First-principles data

DFT-r2SCAN gives the (100) surface of RuRh [C2] (12.6 Å film) a work function of 4.69 eV.
WC gives a (100)-oriented surface of ordered AlP₀.₅As₀.₅ [Pmn2₁, no. 31] (7.9 Å thick) an ionization energy of 5.52 eV.
DFT-PBE gives a (111)-oriented surface of body-centered cubic K (12.2 Å thick) a calculated band gap of 0.00 eV. Experiment gives bulk K (Im-3m) a band gap of 0 eV (a metal, no gap).
revPBE predicts that a (100)-oriented surface of orthorhombic PtSi (8.4 Å thick) has a density of states within about 0.2 eV of the Fermi level of 0.344 states/eV per atom.
DFT-r2SCAN predicts that a neutral As vacancy in InGaPAs [Pmm2] (32-atom cell) has a mean outward shift of the defect site's first shell of neighbours of -0.176 Å and a largest shift of a host atom of 0.537 Å.
DFT-PBEsol predicts that the (110) surface of anatase TiO2 [I41/amd] (6.7 Å film) has an ionization energy of 6.54 eV. As measured, TiO2 (anatase, I41/amd) has an ionisation energy of 7.3 eV (valence band maximum relative to vacuum).
DFT-PBEsol gives a tin substitutional on gallium (next to 4 As) in Ga₂AlNAs₂ [Imm2, no. 44] (substitution level 1/10) a substitution energy of 1.12 eV.
DFT-PBE predicts that a (110)-oriented surface of Co₂AgCu [P4mm, no. 99] (5.7 Å thick) has a density of states within about 0.2 eV of the Fermi level of 0.744 states/eV per atom, a spin polarisation near the Fermi level of -47.60 % and a largest spin moment on one atom of 1.882 μB.
PET-MAD-S 1.6 (machine-learned potential) gives rhombohedral GaF₃ an elastic constant C44 of 69.74 GPa, a Poisson's ratio (Hill average) of 0.082, a longitudinal speed of sound in a polycrystal of 4.794 km/s, a transverse speed of sound in a polycrystal of 3.234 km/s and an elastic Debye temperature of 466.3 K.
DFT-PBE gives the (0001) surface of alpha-quartz SiO2 [P3221] (7.3 Å film) a calculated band gap of 3.71 eV. In experiments on bulk SiO2 (quartz, P3121), the band gap is 9.0 eV (approximate).
DFT-PBEsol predicts that a neutral germanium vacancy (next to 1 Ge and 3 Si) in Ge₂Si [P3m1, no. 156] (24-atom host supercell, Ge-rich regime) (remark: doubtful: it includes the strain energy of another functional's geometry) has a defect formation energy of 2.53 eV.
DFT-PBE gives the (010) surface of Pb2SnS2Se [Cm] (6.4 Å film) a mean distance to the nearest neighbour of 2.662 Å, a distance between the film's outermost nuclei of 4.176 Å and a shortest distance between two atoms of 2.425 Å.